DFT results

[DFT-r2SCAN] chalcopyrite CuInSe2 (I-42d): C44 = 33.15 GPa, νH = 0.331, polycrystalline longitudinal sound velocity = 4.027 km s⁻¹, transverse elastic wave velocity in the polycrystal = 2.023 km s⁻¹, elastic-constant Debye temperature TD = 232.4 K [experiment: Poisson's ratio = 0.35 (polycrystal, 295 K, from pulse-echo speeds of sound), longitudinal speed of sound = 3.77 km/s (diamond-like, literature experiment), transverse speed of sound = 1.982 km/s (polycrystal, 295 K, ultrasonic pulse-echo), Debye temperature = 243.7 K (polycrystal, from elastic constants, pulse-echo overlap sound velocities)]
[MACE-MPA-0 (machine-learned potential)] BrClLiNa (R3m, rhombohedral), neutral Li vacancy (V_Li), relative to the pure elements, supercell of 28 atoms: energy of formation = 3.57 eV
[optB88-vdW] fluorite-type NiSi2, neutral native Si interstitial (Si_i), cell size N_atoms = 24: N(E) within ~0.4 eV of EF = 0.318 states/eV per atom
[DFT-r2SCAN] CsCl-type RuSi(110) slab, 10.2 Å thick: N(E) within ~0.2 eV of EF = 0.343 states/eV per atom
[r2SCAN+D3(BJ)] BiO2Rb(001) slab (C2/c, monoclinic), 12.6 Å thick: EA = 2.17 eV
[DFT-r2SCAN] Fe2KS3(110) slab (Cmcm, orthorhombic), 20.0 Å thick (remark: doubtful): surface energy γ = 0.18 J/m2
[DFT-PBE] BiNaSeTe(11-20) slab (R3m, rhombohedral), 6.5 Å thick: E_vac − E_VBM = 4.58 eV
[HSE06@PBE] Ge3Si(10-10) slab (P6_3mc, hexagonal), H-terminated 3.5 Å slab: calculated bandgap energy = 2.35 eV
[DFT-PBEsol] alpha-quartz O2Si(0001) slab, 5.5 Å thick: surface energy γ = 2.37 J/m2 [experiment: O2Si (quartz, P3121): mean surface energy = 0.78 J/m² (powder)]
[DFT-r2SCAN] α-N4Si3, S replacing N (S_N) (site 3 of 4), on 1 of 16 sublattice sites (remark: doubtful: it includes the strain energy of another functional's geometry): substitution energy = 5.35 eV
[DFT-PBE] Sb2Te3, Si replacing Sb (Si_Sb) in a sheet, x_Si = 25%: out-of-plane distance between the outermost atoms = 7.372 Å, average distance from the dopant site to its 6 nearest neighbors = 2.899 Å, change in the in-plane area per atom = -4.697 %
[rev-vdW-DF2] PdS6Ta2 (C2/m, monoclinic), neutral Pd antisite on the S site (Pd_S) (site 3 of 3), cell size N_atoms = 27: N(E) within ~0.4 eV of EF = 0.151 states/eV per atom
[r2SCAN+rVV10] MoS4Sn (Pmmn, orthorhombic), atomically thin sheet, number of layers: 1: N(E) within ~0.2 eV of EF = 0.342 states/eV per atom
[PBE+D3(BJ)] MoS8Ti2W (P3m1, trigonal), Cl replacing S (Cl_S) (site 5 of 8), on 1 of 24 sublattice sites: substitution energy = 1.11 eV
[DFT-r2SCAN] epsilon-Cu3Sn(100) slab (Pmmn, orthorhombic), 8.5 Å thick: surface energy γ = 0.98 J/m2
[PW91] IPPt (P3m1, trigonal), atomically thin sheet, number of layers: 1 (remark: doubtful): E_vac − E_VBM = 4.50 eV
[vdW-DF-C09] SnPb3Se2Te2 (C2/m), (100) surface, 14.4 Å film: EA = 3.54 eV
[DFT-PBEsol] Ba3GaN3(0001) slab (P6_3/m, hexagonal), 11.4 Å thick: average distance from each atom to its closest neighbor = 2.228 Å, film thickness measured between the outermost atomic centers = 8.540 Å, closest atom–atom distance = 1.915 Å
[DFT-r2SCAN] TaNbCN (R3m), neutral Ta-on-Nb antisite, 28-atom cell, from the pure elements: energy of formation = 0.14 eV
[DFT-PBEsol] ZrTiCoSi2 (I-4m2), (100) surface, 5.6 Å film (remark: doubtful): total magnetic moment per atom = 0.17 Bohr magnetons per atom
[DFT-PBE] HfO2, neutral Hf vacancy in a sheet, 36-atom cell: electron work function = 7.98 eV
[PW91] monoclinic Ga2O3(100) slab, 17.9 Å thick: E_vac − E_VBM = 7.10 eV
[PW91] GaTaO4 (I41/amd), (110) surface, 9.1 Å film: EA = 4.21 eV
[HSE03] Al6As3PSb2 (Cm, monoclinic), neutral As vacancy (V_As) (site 2 of 3), cell size N_atoms = 36: calculated gap between the highest occupied and lowest unoccupied levels = 0.163 eV, largest single-site spin moment (m_max) = 0.068 Bohr magnetons